Simulation summary

SrZnO₂ (P3₁21, #152) | DFT (r2SCAN) | band gap Eg neglecting spin-orbit coupling (r2SCAN) 2.74 eV; vs observed: SrZnO2 (Pnma): band gap 3.95 eV (nanostructure, optical absorption edge)
Ge₂OF₄ (Cc, #9) | DFT (r2SCAN) | band gap Eg neglecting spin-orbit coupling (r2SCAN) 4.34 eV
InGa3N4 (Cm) | DFT (r2SCAN) | band gap Eg neglecting spin-orbit coupling (r2SCAN) 1.39 eV; vs observed: In0.25Ga0.75N (alloy, wurtzite, P63mc): band gap 2.71 eV (film, spectroscopic ellipsometry)
Li2SrI4 (C2/m) | DFT (r2SCAN) | band gap Eg neglecting spin-orbit coupling (r2SCAN) 4.51 eV
C₁₄H₁₄IN₃O₂ (P-1, #2) | DFT (r2SCAN) | band gap Eg neglecting spin-orbit coupling (r2SCAN) 3.44 eV
α-BeSO₄ | DFT (r2SCAN) | band gap Eg neglecting spin-orbit coupling (r2SCAN) 7.89 eV
K3SiTe3 (C2/m) | DFT (r2SCAN) | band gap Eg neglecting spin-orbit coupling (r2SCAN) 2.21 eV
Ca2ScAlS5 (Cmc21) | DFT (r2SCAN) | band gap Eg neglecting spin-orbit coupling (r2SCAN) 2.22 eV
K₃NaPt₂O₆ (C2/m, #12) | DFT (r2SCAN) | band gap Eg neglecting spin-orbit coupling (r2SCAN) 1.81 eV
BaSO4 (Pnma) | DFT (r2SCAN) | band gap Eg neglecting spin-orbit coupling (r2SCAN) 7.02 eV
YBiOS₂ (P4/nmm, #129) | DFT (r2SCAN) | band gap Eg neglecting spin-orbit coupling (r2SCAN) 0.93 eV
TlAg₂AlSe₄ (I-4, #82) | DFT (r2SCAN) | band gap Eg neglecting spin-orbit coupling (r2SCAN) 0.49 eV
NaTlCa₂F₈ (Pmmm, #47) | DFT (r2SCAN) | band gap Eg neglecting spin-orbit coupling (r2SCAN) 2.95 eV
C₁₂H₁₆FeN₆O₂S₂ (P-1, #2) | DFT (r2SCAN) | band gap Eg neglecting spin-orbit coupling (r2SCAN) 1.18 eV
KTlHgF₆ (P312, #149) | DFT (r2SCAN) | band gap Eg neglecting spin-orbit coupling (r2SCAN) 2.85 eV
K₂CN₄O₅ (P2₁/c, #14) | DFT (r2SCAN) | band gap Eg neglecting spin-orbit coupling (r2SCAN) 3.17 eV
Ga₁₁O₁₅N (P1, #1) | DFT (r2SCAN) | band gap Eg neglecting spin-orbit coupling (r2SCAN) 2.48 eV
KSbBr₆ (P4₂/m, #84) | DFT (r2SCAN) | band gap Eg neglecting spin-orbit coupling (r2SCAN) 1.35 eV
LiSrInF₆ (P312, #149) | DFT (r2SCAN) | band gap Eg neglecting spin-orbit coupling (r2SCAN) 6.45 eV
C₁₄H₁₄N₂S₃ (P-1, #2) | DFT (r2SCAN) | band gap Eg neglecting spin-orbit coupling (r2SCAN) 2.21 eV
FrMg4Sb3 (P4/mmm) | DFT (r2SCAN) | band gap Eg neglecting spin-orbit coupling (r2SCAN) 1.25 eV
KLiCdO₂ (C2/m, #12) | DFT (r2SCAN) | band gap Eg neglecting spin-orbit coupling (r2SCAN) 1.87 eV
MgHf(SO₄)₃ (R3c, #161) | DFT (r2SCAN) | band gap Eg neglecting spin-orbit coupling (r2SCAN) 5.48 eV
Rb₃H₂(BH₄) (Cmc2₁, #36) | DFT (r2SCAN) | band gap Eg neglecting spin-orbit coupling (r2SCAN) 3.88 eV